argutite (GeO<sub>2</sub>), uniaxial strain ∥ [001]: -1.2% | rigid-ion Morse (force field) (remark: without LO-TO splitting) | highest Γ-point phonon frequency: 978 cm^-1; vs lab value: unstrained GeO2 (rutile-type, P42/mnm): highest zone-centre phonon 873 cm⁻¹ (300 K, micro-Raman spectroscopy)
rhombohedral Ca<sub>2</sub>NI (R-3m), uniaxial strain ∥ [11-20]: -1% | PBEsol | strain energy per atom: 0.750 meV atom⁻¹ | σ<sub>uniaxial</sub> (tensile > 0): -1.079 GPa
TiCoNi2Al2 (P3m1), +3% biaxial strain in the (0001) plane | EAM (force field) | volume: 14.4 A^3/atom
InGaSb2 (R-3m) | LAK | density of electronic states g(E) within roughly 0.2 eV on either side of the Fermi level: 0.530 states/eV per atom | average Fermi velocity: 9.227 10⁵ m/s
monoclinic HfGeSiO<sub>6</sub> (P2) | PBE | conduction-band effective mass: 0.66 m_e
As2STe2 (Cm) | r2SCAN+D3(BJ) | formation energy from the elements: 0.00 eV atom⁻¹
monoclinic W<sub>2</sub>SnMoSe<sub>4</sub>Te<sub>4</sub> (Cm), +1% biaxial strain parallel to (100) | rev-vdW-DF2 | calculated band-gap energy: 0.00 eV
Bi2S3 (R-3m) | LAK | calculated band-gap energy: 1.16 eV; vs lab value: Bi2S3 (orthorhombic, Pnma): band gap 1.3 eV